First-principles data

Formula & Space group & expt. & Theory & Atomic volume [Å^3/atom] \\
\hline
CsPbSb & P3m1 & - & DFT-r2SCAN & 43 \\
VFe$_{3}$ & Fm$\bar{3}$m & - & DFT-r2SCAN & 12 \\
CuBe4O4F & P-3m1 & - & r²SCAN+U & 8 \\
MgBe$_{7}$Te$_{8}$ & F$\bar{4}$3m & - & r²SCAN+rVV10 & 24 \\
scheelite-type DyVO$_{4}$ & - & DyVO4 (I41/amd): volume = 13.42 Å³/atom (diffraction) & DFT-r2SCAN & 12 \\
TlLaSe$_{2}$ & R$\bar{3}$m & - & r²SCAN+rVV10 & 32 \\
MgSb2Te4 & R-3m & - & r²SCAN+rVV10 & 31 \\
SrPbTi$_{2}$S$_{6}$ & P2$_{1}$/m & - & DFT-r2SCAN & 21 \\
Hf$_{7}$GaO & P3m1 & - & DFT-r2SCAN & 19 \\
Li$_{16}$Cu$_{32}$GaGe$_{3}$Si$_{12}$ & Im$\bar{3}$m & - & DFT-PBEsol & 12 \\
MnCoAl$_{2}$ & I4/mmm & - & DFT-r2SCAN & 13 \\
Cu$_{5}$S$_{2}$Cl$_{3}$ & P3m1 & - & DFT-r2SCAN & 19 \\
NiPtRh$_{2}$O$_{6}$ & R3 & - & r²SCAN+U & 11 \\
In$_{2}$AlSb$_{3}$ & I$\bar{4}$m2 & - & r²SCAN+rVV10 & 33 \\
Cs$_{4}$Ba$_{3}$Bi(CO$_{3}$)$_{4}$SeF$_{3}$ & Pmm2 & - & rev-vdW-DF2 & 20 \\
Ti$_{2}$ReOs & Fm$\bar{3}$m & - & DFT-PBEsol & 14 \\
ScO & Pmmn & - & DFT-r2SCAN & 14 \\
Sc3RuC4 & C2/m & volume = 11.50 Å³/atom (293 K, diffraction) & DFT-r2SCAN & 12 \\
BiScO$_{3}$ & Pna2$_{1}$ & BiScO3 (C2): volume = 13.73 Å³/atom (diffraction) & DFT-HSE06 & 14 \\
InGaP$_{2}$ & Pna2$_{1}$ & - & DFT-r2SCAN & 23 \\
Cs$_{2}$Ag$_{3}$ & P$\bar{3}$m1 & - & DFT-PBEsol & 43 \\
MgNiMnF$_{6}$ & P2$_{1}$/c & - & r²SCAN+U & 12 \\
CaGd2ThAs4 & P2/c & - & r²SCAN+rVV10 & 26 \\
Nd$_{2}$PdSi$_{3}$ & P6/mmm & - & DFT-r2SCAN & 21 \\
(SF$_{3}$)(BF$_{4}$) & I$\bar{4}$2m & (SF3)(BF4) (Pnma): volume = 13.77 Å³/atom (diffraction) & r²SCANh & 20 \\
MoReAl$_{2}$Si$_{2}$ & P4mm & - & DFT-r2SCAN & 14 \\
AgGaTeS & Pna2$_{1}$ & - & DFT-r2SCAN & 26 \\
Ni$_{10}$Ge$_{3}$O$_{16}$ & R$\bar{3}$m & - & r²SCAN+U & 10 \\
TiNb$_{2}$ & Fmmm & - & r²SCAN+rVV10 & 18 \\
MnFe$_{2}$CrO$_{6}$ & P1 & - & r²SCAN+U & 10 \\
Cs$_{2}$Rb$_{4}$Mn$_{2}$O$_{5}$ & P4$_{2}$/mnm & - & r²SCAN+U & 24 \\
AgAlGeTe$_{4}$ & I$\bar{4}$ & - & HSE06+D3 & 29 \\